Calculated properties

Task: estimate the DFT (PBEsol) result for the neutral point defect V$_{Hf}$ in tetragonal HfTaSi$_2$ (P4/mmm, tetragonal) (32-atom simulation cell).
Answer: density of states within about 0.4 eV of the Fermi energy 0.520 states/eV per atom

Q: What does DFT-LDA give for a sheet of α-GeSe (Pnma, orthorhombic) (3L)?
A: The theoretical E$_{gap}$ is 0.91 eV.
In the lab, GeSe (Pnma) shows a band gap of 1.26 eV (nanostructure, 4 layers, diffuse reflectance).

Task: estimate the DFT (PBEsol) result for the (11-20) surface of Mg2Cd2HgS5 (R3m) (8.2 Å film).
Answer: specific surface energy 0.45 J m-2

Task: estimate the DFT (PBE) result for the (100) surface plane of monoclinic Sc$_3$In$_2$GaN$_6$ (C2/m, monoclinic) (14.5-Å-thick slab).
Answer: mean NN distance 2.155 Å, extent of the slab's atomic coordinates along the surface normal 12.90 Å and shortest nearest-neighbor distance 1.987 Å

Q: What does SevenNet-0 (machine-learned potential) give for the (111) surface plane of L12 Pd$_3$Fe (4.4-Å-thick slab)?
A: The specific surface energy is 1.14 J m-2.

Q: What does DFT (PBEsol) give for the neutral point defect V$_{N}$ (site 2 of 2) in a sheet of Ti$_2$N$_2$FBr (24-atom simulation cell)?
A: The theoretical widest band gap in the vicinity of the Fermi level is 0.588 eV and the theoretical HOMO-LUMO energy gap ΔE$_{HL}$ is 0.000 eV.

Q: What does DFT (PBEsol) give for the neutral point defect V$_{In}$ in trigonal Cu$_2$GaInO$_4$ (P$\bar{3}$m1, trigonal) (32-atom simulation cell)?
A: The average displacement of first-nearest-neighbor atoms away from the defect site is 0.121 Å and the maximum host-atom displacement Δr$_{max}$ is 0.230 Å.

Task: estimate the HSE06@PBE result for monoclinic Al$_6$AsP$_2$Sb$_3$ (Cm, monoclinic).
Answer: theoretical E$_{gap}$ 1.00 eV

Q: What does DFT (PBEsol) give for the (11$\bar{2}$0) surface plane of B4 MgSe (6.3-Å-thick slab)?
A: The specific surface energy is 0.50 J m-2.

Task: estimate the DFT (PBEsol) result for tetragonal AgCu (P4/nmm, tetragonal).
Answer: formation energy from the elements 0.06 eV per atom

Q: What does PET-MAD-S 1.6 (machine-learned potential) give for cubic ZrB$_{12}$ (Fm$\bar{3}$m, cubic)?
A: The formation energy from the elements is -0.24 eV per atom.

Q: What does HSEsol give for the (100) surface of GeSi5 (Imm2) (5.8 Å film, hydrogen-capped)?
A: The ionization potential is 5.28 eV.

Q: What does r2SCAN meta-GGA give for monoclinic SnCSi$_6$ (Pm, monoclinic)?
A: The volume per atom is 18.9 Å^3/atom.

Q: What does DFT (PBEsol) give for BaAu2 (P6/mmm)?
A: The mean magnitude of the group velocity on the Fermi surface is 6.791 10⁵ m/s.

Q: What does PBE+D3 give for rhombohedral BiSbI$_6$ (R$\bar{3}$, rhombohedral) (remark: doubtful: it includes the strain energy of another functional's geometry)?
A: The E$_{mix}$ (ref. BiI$_3$ and SbI$_3$, both R$\bar{3}$) is 0.369 meV per atom.

Task: estimate the PBEsol+D3 result for the point defect Cd$_{Al}$ in tetragonal InAlP$_2$ (P$\bar{4}$m2, tetragonal) (substituted fraction x = 1/8) (remark: doubtful: it includes the strain energy of another functional's geometry).
Answer: substitutional energy 1.63 eV

Task: estimate the HSE03 result for the (110) surface plane of zincblende AlP (F$\bar{4}$3m, cubic) (17.4-Å-thick slab).
Answer: theoretical minimum direct energy gap 2.099 eV
Measurements on bulk AlP (F-43m) find a smallest direct gap of 3.6 eV (298 K).

Task: estimate the DFT (PBEsol) result for the neutral point defect V$_{Cr}$ in rhombohedral CrFeO$_3$ (R$\bar{3}$, rhombohedral) (40-atom simulation cell).
Answer: largest local magnetic moment (spin contribution) 3.457 Bohr magnetons

Task: estimate the GLLB-SC result for monoclinic Hf$_2$GeSi$_3$N$_8$ (Pm, monoclinic).
Answer: electron effective mass 0.52 mₑ

Q: What does DFT (PBEsol) give for the (110) surface plane of cubic Cs$_2$NaFeF$_6$ (Fm$\bar{3}$m, cubic) (12.3-Å-thick slab)?
A: The net magnetic moment μ is 0.50 μ_B/atom.

Task: estimate the DFT (PBEsol) result for a neutral Si-on-Mn antisite in CaMnSi (P4/nmm) (24-atom cell).
Answer: density of states within about 0.4 eV of the Fermi energy 0.699 states/eV per atom, DOS spin polarization near E$_F$ -12.22 %, net spin magnetic moment per cell 12.65 Bohr magnetons and largest local magnetic moment (spin contribution) 1.954 Bohr magnetons

Q: What does PET-OMAD-S (machine-learned potential) give for the point defect Sb$_{Si}$ in rhombohedral SiSn (R$\bar{3}$m, rhombohedral) (substituted fraction x = 1/14)?
A: The substitutional energy is 0.11 eV.

Task: estimate the MACE-MPA-0 (machine-learned potential) result for the (11$\bar{2}$0) surface plane of trigonal TaNbSi (P3m1, trigonal) (5.0-Å-thick slab).
Answer: specific surface energy 1.79 J m-2

Task: estimate the DFT (PBEsol) result for the (110) surface plane of inverse Heusler Mn$_2$RuSi (F$\bar{4}$3m, cubic) (6.1-Å-thick slab) (remark: doubtful).
Answer: workfunction 4.77 eV

Q: What does WC give for tetragonal Ag$_2$AlGaTe$_4$ (I$\bar{4}$, tetragonal)?
A: The theoretical E$_{gap}$ is 0.48 eV.

Q: What does PBE0@PBE give for a sheet of hexagonal MoSSe (P6$_3$mc, hexagonal) (3L)?
A: The theoretical E$_{gap}$ is 1.42 eV.
As measured, MoSSe (P3m1) has an optical gap of 1.78 eV (film, 1 layer, 0 K, photoluminescence of the neutral exciton).

Task: estimate the DFT-LDA result for a sheet of InGaSe2 (P-3m1) (4 layers).
Answer: theoretical E$_{gap}$ 0.56 eV

Q: What does WC give for the point defect Ti$_{In}$ in tetragonal InGa$_2$As$_3$ (I$\bar{4}$m2, tetragonal) (substituted fraction x = 1/5)?
A: The net spin magnetic moment per cell is 0.926 Bohr magnetons and the largest local magnetic moment (spin contribution) is 0.796 Bohr magnetons.

Task: estimate the PBE+D3(BJ) result for the neutral point defect S$_{i}$ in hexagonal Al$_2$SeS (P$\bar{6}$m2, hexagonal) (+1.5% biaxial strain in the (0001) plane of the ordered structure, 32-atom supercell, referenced to the pure elements).
Answer: E$_f$ -1.05 eV

Q: What does DFT (PBE) give for the (100) surface of Ga3Al2P4As (Imm2) (7.9 Å film)?
A: The mean NN distance is 2.364 Å, the extent of the slab's atomic coordinates along the surface normal is 6.636 Å and the shortest nearest-neighbor distance is 2.339 Å.

Q: What does DFT (PBE) give for the point defect Sb$_{Si}$ in rhombohedral Co$_4$SiGe$_3$ (R3, rhombohedral) (substituted fraction x = 1/4)?
A: The unit cell dimension a is 6.555 Å, the unit-cell parameter c is 8.008 Å, the average distance from the dopant site to its 13 nearest neighbors is 2.731 Å and the change in average atomic volume is 2.679 %.

Q: What does r2SCAN meta-GGA give for cubic ThSc$_3$ (Pm$\bar{3}$m, cubic)?
A: The density is 5.732 g/cm^3, the mean NN distance is 3.350 Å, the unit cell dimension a is 4.737 Å, the mean nearest-neighbour (NN) distance of thorium for a coordination number of 12 is 3.350 Å and the mean nearest-neighbour (NN) distance of scandium for a coordination number of 12 is 3.350 Å.